DFT results

We ran GGA-PBEsol on TiIr [Cmcm] (on the lattice of VIr) and found that its mean density of states in a window of roughly ±0.2 eV centred on EF is 0.853 states/eV per atom.
We ran GGA-PBEsol on TaLi2NaSSe3 [Cm, monoclinic] and found that its ε∞ (isotropic average) is 3.025 and its directionally averaged long-wavelength refractive index is 1.739.
We ran DFT-LDA on HgCd2STe2 [I-4m2, tetragonal] and found that its lowest zone-centre optic mode frequency (negative when imaginary) is 18.47 cm-1.
We ran GGA-PBEsol on Rb2HSeI [P2_1/m, monoclinic] and found that its lowest zone-centre optic mode frequency (negative when imaginary) is 25.13 cm-1, its ε∞ (isotropic average) is 3.021 and its directionally averaged long-wavelength refractive index is 1.738.
We ran r²SCAN on BiCa4S2Br [I4/mmm, tetragonal] and found that its ε∞ (isotropic average) is 5.815 and its directionally averaged long-wavelength refractive index is 2.412.
When Hf2ZrIr6Pt3 [C2/m] is calculated with r²SCAN, the lowest zone-centre optic mode frequency (negative when imaginary) is 88.91 cm-1.
When CaVZnF6 [P312] is calculated with CAM-B3LYP, the largest on-site spin moment is 2.453 μ_B.
When wurtzite InSb [P63mc] is calculated with r²SCAN, the lattice constant a is 4.623 Å, the c-axis length is 7.610 Å, the mass per unit volume is 5.578 g cm⁻³ and the mean nearest-neighbour distance is 2.836 Å. In experiments on InSb (P63mc), a = 4.571, c = 7.522 Å (nanostructure, X-ray diffraction). In experiments on InSb (cubic, F-43m), the density is 5.775 g/cm³ (300 K).
We ran optB88-vdW on Mo2IrRh [P4/mmm] (+0.8% biaxial strain in the (001) plane) and found that its mean density of states in a window of roughly ±0.2 eV centred on EF is 0.560 states/eV per atom, its Fermi velocity averaged over the Fermi surface is 6.616 10⁵ m/s, its E(ε) − E(0) is 2.763 meV/atom and its average in-plane normal stress (+ tensile, − compressive) is 3.777 GPa.
When Au3Rh2 [I4/mmm, tetragonal] is calculated with PET-OMat-S (machine-learned potential) (remark: without LO-TO splitting), the highest Γ-point phonon frequency is 193 cm-1.
When fluorite-type SnO2 [Fm-3m] is calculated with HSE, the mean atomic volume is 10.7 Å³ per atom. In experiments on SnO2 (P42/mnm), the volume is 11.97 Å³/atom (diffraction).
We ran mBEEF on iridium monoboride (IrB) [P6_3/mmc, hexagonal] and found that its calculated bandgap energy is 0.00 eV.